Simulation summary

Crystal & Space group & System & Theory & Remark & Result & experiment \\
\hline
monoclinic Sn₂GeSi₅ & Cm, No. 8 & - & PBEsol & - & lattice constant a 8.075 Å; lattice constant b 8.135 Å; c 5.743 Å; density ρ 3.966 g cm⁻³; mean NN distance 2.442 Å; cell angle beta (conventional cell) 90.19 deg & - \\
Ti2NBr & Pmm2 & +1.5% biaxial strain in the (001) plane, other dimensions held & MACE-MPA-0 (machine-learned potential) & - & strain-induced change in total energy 3.757 meV atom⁻¹; average in-plane stress (tensile positive) 2.672 GPa & - \\
cubic Pt & Fm3̄m, No. 225 & - & RPBE & - & mean atomic volume 16 A^3/atom & volume = 15.09 Å³/atom (diffraction) \\
orthorhombic Ge₃Si₅ & Amm2, No. 38 & +1.5% equibiaxial strain in (001) & Tersoff (force field) & - & strain-induced change in total energy 4.269 meV atom⁻¹; average in-plane stress (tensile positive) 2.155 GPa & - \\
LiAlO2 & P3m1 & - & GW (G0W0 from PBE) & - & calculated energy band gap 4.3 eV & - \\
hexagonal Ti₃Pb & P6₃/mmc, No. 194 & +2.4% equibiaxial strain in (0001) & SevenNet-0 (machine-learned potential) & - & strain-induced change in total energy 7.832 meV atom⁻¹; average in-plane stress (tensile positive) 2.689 GPa & - \\
trigonal GaAlSb₂ & P3m1, No. 156 & - & PBEsol & - & lattice constant a 4.328 Å; c 21.40 Å; density ρ 4.882 g cm⁻³; mean NN distance 2.655 Å; minimum first-shell distance around Al 2.657 Å; d_max from Al to its first coordination shell 2.681 Å & - \\
trigonal SnSi₄C₅ & P3m1, No. 156 & under 6 GPa & GFN1-xTB (tight binding) & - & calculated smallest direct gap 2.746 eV & - \\
tetragonal In₂PAs & P4̄m2, No. 115 & [100] axis strained by +3%, remaining dimensions unchanged & GFN1-xTB (tight binding) & - & strain-induced change in total energy 6.718 meV atom⁻¹; uniaxial tensile stress (negative in compression) 2.596 GPa & - \\
monoclinic Pb₃ZrTi₂O₉ & Pm, No. 6 & - & PBEsol & - & mean atomic volume 13 A^3/atom & - \\
WTeSe & - & nanosheet, fixed WTeS cell & PBE & - & ionization potential (IP) 4.7 eV & - \\
α-CaF₂ & - & +2% equibiaxial strain in (001), other strain components zero & PBE0@PBE & - & calculated energy band gap 10.0 eV & unstrained CaF2 (Fm-3m): band gap = 12.0 eV \\
MgGeN2 & P3m1 & +0.5% biaxial strain in the (0001) plane & mBJ & - & calculated smallest direct gap 1.116 eV & MgGeN2 (Pna21): band gap = 4.28 eV (film, optical transmittance) \\
full-Heusler FeCo₂Si & - & +1% equibiaxial strain in (001) & PBEsol & - & density ρ 7.724 g cm⁻³; mean NN distance 2.416 Å; minimum first-shell distance around Si 2.416 Å; d_max from Si to its first coordination shell 2.416 Å; lattice strain perpendicular to the (001) planes -1.335 % & - \\
trigonal YLuO₃ & P3̄m1, No. 164 & fixed LaLuO₃ cell & RPBE & doubtful & harmonic average of the effective mass of holes over crystal directions 1.112 m_0 & - \\
cubic AlGa₃P₄ & P4̄3m, No. 215 & -1.5% equibiaxial strain in (001) & HSE06@PBE & - & calculated energy band gap 2.1 eV & - \\
BaZrAu4Al4 & P4mm & - & revPBE & doubtful: it includes the strain energy of another functional's geometry & formation energy per atom -0.5 eV per atom & - \\
Li2MnNiO4 & Imma & - & PBE+U & - & formation energy per atom -1.9 eV per atom & - \\
trigonal Zn₆S₅Se & P3m1, No. 156 & - & WC & - & calculated energy band gap 1.5 eV & - \\
Ge3Sn2C3 & P3m1 & +3.6% uniaxial strain along [0001] & LDA & - & DOS within ~0.2 eV of EF 0.324 states/eV per atom & - \\
rhombohedral ScAl₂BiO₆ & R3, No. 146 & - & PBEsol & - & calculated energy band gap 2.9 eV & - \\
B2 ZrRu & Pm-3m & - & MS2 & - & DOS within ~0.2 eV of EF 0.260 states/eV per atom; mean Fermi speed 8.049 10⁵ m/s & - \\
hexagonal LiAlPF & P6₃mc, No. 186 & - & PET-MAD-S 1.6 (machine-learned potential) & - & mean atomic volume 13 A^3/atom & - \\
tetragonal HfMoS₅ & I4mm, No. 107 & - & PBE & - & density ρ 2.939 g cm⁻³; mean NN distance 2.295 Å; lattice constant a 6.480 Å; c 11.70 Å; mean Hf-site bond distance (CN = 5) 2.429 Å & - \\
cubic VZn₃ & Pm3̄m, No. 221 & - & SevenNet-l3i5 (machine-learned potential) & - & B0 131 GPa & - \\
In2GaAlP4 & P1 & Cm order with 54% unlike pairs & PBE+D3(BJ) & - & mean atomic volume 23 A^3/atom & - \\
Pb2TaSnO6 & P4/mmm & - & LDA & - & formation energy per atom -2.0 eV per atom & - \\
orthorhombic MnCoNi₂ & Pmmm, No. 47 & - & r2SCAN & not the ground state & net spin moment 1.7 Bohr magnetons per atom & - \\
cubic PbHfO₃ & - & - & PBE & - & lattice constant a 4.153 Å; density ρ 10.06 g cm⁻³; mean NN distance 2.248 Å; minimum first-shell distance around O 2.076 Å; d_max from O to its first coordination shell 2.076 Å & - \\
rhombohedral LaN₃O₆ & R3m, No. 160 & -3.6% equibiaxial strain in (0001), other strain components zero & PBEsol & - & mean NN distance 1.379 Å; minimum first-shell distance around O 1.251 Å; d_max from O to its first coordination shell 1.259 Å & - \\
Cu & Fm-3m & - & MEAM (force field) & - & B0 142 GPa & bulk modulus = 140 GPa (cold-drawn) \\
trigonal Ga₅AlP₆ & P3m1, No. 156 & +1% equibiaxial strain in (0001) & GFN1-xTB (tight binding) & - & strain-induced change in total energy 2.136 meV atom⁻¹; average in-plane stress (tensile positive) 1.495 GPa & - \\